Q: What does PBE0+SOC give for tetragonal Cd4MgS3Te2 (I-4m2)?
A: The theoretical largest energy gap near the Fermi level is 2.163 eV and the theoretical gap between the highest occupied and lowest unoccupied levels is 2.163 eV.

Task: estimate the r2SCAN+D3(BJ)-ATM result for an As dopant on a Cu site (As_Cu) in chalcopyrite AlCuS2 (I-42d) (1 in 10).
Answer: theoretical largest energy gap near the Fermi level 1.270 eV and theoretical gap between the highest occupied and lowest unoccupied levels 1.270 eV
In the lab, undoped AlCuS2 (I-42d) shows a band gap of 3.5 eV (optical absorption and thermoreflectance).

Q: What does DFT-HSE06 give for a Se dopant on an As site (Se_As) in trigonal ThLi2As2 (P-3m1) (1 in 18)?
A: The theoretical largest energy gap near the Fermi level is 1.439 eV and the theoretical gap between the highest occupied and lowest unoccupied levels is 0.000 eV.

Q: What does GW (G₀W₀@r2SCAN) give for neutral F at an interstitial site (F_i) in orthorhombic NbTa2K3O9 (Cmmm) (30-atom cell)?
A: The theoretical largest energy gap near the Fermi level is 2.806 eV and the theoretical gap between the highest occupied and lowest unoccupied levels is 2.806 eV.

Q: What does DFT-r2SCAN give for Sb substituting for Si in Cu2HgSiS3Te (Cm) (1 in 4)?
A: The theoretical largest energy gap near the Fermi level is 0.411 eV and the theoretical gap between the highest occupied and lowest unoccupied levels is 0.000 eV.

Q: What does DFT (LDA) give for neutral Li at an interstitial site (Li_i) in trigonal BiMgRbCl6 (P312) (27-atom cell)?
A: The theoretical largest energy gap near the Fermi level is 1.890 eV and the theoretical gap between the highest occupied and lowest unoccupied levels is 0.586 eV.

Task: estimate the DFT-HSE06 result for Ga substituting for Cd (site 2 of 2) in CdZnO2 (P2) (1 in 6).
Answer: theoretical largest energy gap near the Fermi level 1.232 eV and theoretical gap between the highest occupied and lowest unoccupied levels 0.000 eV

Q: What does M11 give for a Br dopant on a Se site (Br_Se) in tetragonal AlNaSe2 (I-42d) (1 in 16) (remark: doubtful)?
A: The theoretical largest energy gap near the Fermi level is 4.137 eV.

Task: estimate the DD-r2SCANH result for the neutral O vacancy (V_O) (site 3 of 4) in orthorhombic KB2TaO6 (Pmn21) (40-atom cell).
Answer: theoretical largest energy gap near the Fermi level 4.931 eV and theoretical gap between the highest occupied and lowest unoccupied levels 4.931 eV

Q: What does DFT-HSE06 give for rhombohedral KICl2 (R-3m)?
A: The theoretical largest energy gap near the Fermi level is 3.147 eV and the theoretical gap between the highest occupied and lowest unoccupied levels is 3.147 eV.

Q: What does LMBJ give for Se substituting for B (7-fold site) in alpha-B (R-3m) (1 in 48)?
A: The theoretical largest energy gap near the Fermi level is 0.708 eV and the theoretical gap between the highest occupied and lowest unoccupied levels is 0.000 eV.
Experimentally, undoped B (phase not stated) has a band gap of 1.5 eV (approximate).

Q: What does DFT-HSE06 give for orthorhombic Al3Ga2In3As8 (P222)?
A: The theoretical largest energy gap near the Fermi level is 1.376 eV and the theoretical gap between the highest occupied and lowest unoccupied levels is 1.376 eV.

Task: estimate the r2SCAN+rVV10 result for ilmenite-type ZnSiO3 (R-3).
Answer: theoretical largest energy gap near the Fermi level 4.773 eV and theoretical gap between the highest occupied and lowest unoccupied levels 4.773 eV

Q: What does DFT-HSE06 give for Cd5ZnS6 (Pm)?
A: The theoretical largest energy gap near the Fermi level is 2.208 eV and the theoretical gap between the highest occupied and lowest unoccupied levels is 2.208 eV.

Task: estimate the MGGAC result for a neutral N vacancy (next to 2 Al, 1 Ga and 1 In) in InGa2Al5N8 (P-4m2) (32-atom cell).
Answer: theoretical largest energy gap near the Fermi level 2.238 eV and theoretical gap between the highest occupied and lowest unoccupied levels 0.540 eV

Q: What does SCAN give for a S dopant on a Si site (S_Si) in β-Mg2Si (1 in 16)?
A: The theoretical largest energy gap near the Fermi level is 0.261 eV and the theoretical gap between the highest occupied and lowest unoccupied levels is 0.000 eV.
Measurements on undoped Mg2Si (cubic, Fm-3m) find a band gap of 0.77 eV.

Task: estimate the DFT (LDA) result for monoclinic Bi3PS3 (P21/m).
Answer: theoretical largest energy gap near the Fermi level 0.625 eV and theoretical gap between the highest occupied and lowest unoccupied levels 0.625 eV

Q: What does DFT-HSE06 give for Ba substituting for Sr in SrCa3O4 (Pm-3m) (1 in 8)?
A: The theoretical largest energy gap near the Fermi level is 4.571 eV and the theoretical gap between the highest occupied and lowest unoccupied levels is 4.571 eV.

Q: What does DD-PBE0 give for a Cl dopant on an O site (Cl_O) (site 1 of 3) in B-V2O5 (5% Cl)?
A: The theoretical largest energy gap near the Fermi level is 1.447 eV, the theoretical gap between the highest occupied and lowest unoccupied levels is 0.731 eV, the total spin moment per cell is 1 μ_B and the largest atomic spin magnetic moment is 0.729 μ_B.
Experiment gives undoped V2O5 (Pmmn) an optical gap of 2.31 eV (powder, diffuse reflectance).

Task: estimate the DFT-HSE06 result for an Al dopant on a Sc site (Al_Sc) in orthorhombic ZrAgScSe4 (Imma) (1 in 4).
Answer: theoretical largest energy gap near the Fermi level 1.016 eV and theoretical gap between the highest occupied and lowest unoccupied levels 1.016 eV

Task: estimate the DFT-HSE06 result for monoclinic Al2Ca3P4 (C2/c).
Answer: theoretical largest energy gap near the Fermi level 1.939 eV and theoretical gap between the highest occupied and lowest unoccupied levels 1.939 eV

Q: What does DFT-PBEsol give for galena (PbS)?
A: The theoretical largest energy gap near the Fermi level is 0.200 eV and the theoretical gap between the highest occupied and lowest unoccupied levels is 0.200 eV.
As measured, PbS (Fm-3m) has a band gap of 0.42 eV (NaCl type).

Task: estimate the DFT-PBEsol result for Sn substituting for Si in Rb2SiS3 (C2/m) (1 in 6).
Answer: theoretical largest energy gap near the Fermi level 2.415 eV and theoretical gap between the highest occupied and lowest unoccupied levels 2.415 eV

Q: What does DD-RSH-CAM give for a Ge dopant on a Sc site (Ge_Sc) in thortveitite (Sc2Si2O7) (C2/m) (1 in 6)?
A: The theoretical largest energy gap near the Fermi level is 3.202 eV, the theoretical gap between the highest occupied and lowest unoccupied levels is 2.978 eV, the total spin moment per cell is 1 μ_B and the largest atomic spin magnetic moment is 0.417 μ_B.

Task: estimate the DFT-HSE06 result for Ge substituting for Sn in chalcopyrite ZnSnP2 (I-42d) (1 in 10).
Answer: theoretical largest energy gap near the Fermi level 1.728 eV and theoretical gap between the highest occupied and lowest unoccupied levels 1.728 eV
Measurements on ZnSnP2 (chalcopyrite, I-42d) find a band gap of 1.45 eV (300 K, direct, undoped).

Q: What does revM11 give for a Se dopant on a Cl site (Se_Cl) in monoclinic AuRb4I2Cl (P2/m) (1 in 4) (remark: doubtful)?
A: The theoretical largest energy gap near the Fermi level is 6.491 eV.

Q: What does DFT-HSE06 give for a Bi dopant on a Pd site (Bi_Pd) (site 2 of 2) in orthorhombic Pd3CaBa2O6 (Fmmm) (1 in 6)?
A: The theoretical largest energy gap near the Fermi level is 0.722 eV, the theoretical gap between the highest occupied and lowest unoccupied levels is 0.717 eV, the total spin moment per cell is 1 μ_B and the largest atomic spin magnetic moment is 0.146 μ_B.

Q: What does DFT-HSE06 give for orthorhombic ordered In0.375Ga0.625As (Fmm2)?
A: The theoretical largest energy gap near the Fermi level is 0.839 eV and the theoretical gap between the highest occupied and lowest unoccupied levels is 0.839 eV.

Q: What does rev-vdW-DF2 give for the neutral Sn vacancy (V_Sn) (site 1 of 3) in triclinic Sn3Zr2S3Se7 (P1) (30-atom cell)?
A: The theoretical largest energy gap near the Fermi level is 0.339 eV and the theoretical gap between the highest occupied and lowest unoccupied levels is 0.000 eV.

Task: estimate the DFT-HSE06 result for a Co dopant on a Sn site (Co_Sn) in LiNbO3-type SnZnO3 (R3c) (1 in 8) (remark: doubtful: the run may have ended in a false, metastable or unconverged electronic or spin state).
Answer: theoretical largest energy gap near the Fermi level 1.803 eV, theoretical gap between the highest occupied and lowest unoccupied levels 1.803 eV, total spin moment per cell 1 μ_B and largest atomic spin magnetic moment 1.512 μ_B
Experiment gives undoped SnZnO3 (R3c) a band gap of 3.4 eV.

Task: estimate the DFT-HSE06 result for a N dopant on an O site (N_O) (next to 2 Ni and 1 Te) in monoclinic NiTeO4 (P21/c) (1 in 24).
Answer: theoretical largest energy gap near the Fermi level 2.393 eV, theoretical gap between the highest occupied and lowest unoccupied levels 2.393 eV, total spin moment per cell 1 μ_B and largest atomic spin magnetic moment 1.758 μ_B

Q: What does DFT-r2SCAN give for a S dopant on an O site (S_O) (site 2 of 8) in monoclinic VTi2HfO8 (Cm) (1 in 32)?
A: The theoretical largest energy gap near the Fermi level is 0.867 eV and the theoretical gap between the highest occupied and lowest unoccupied levels is 0.826 eV.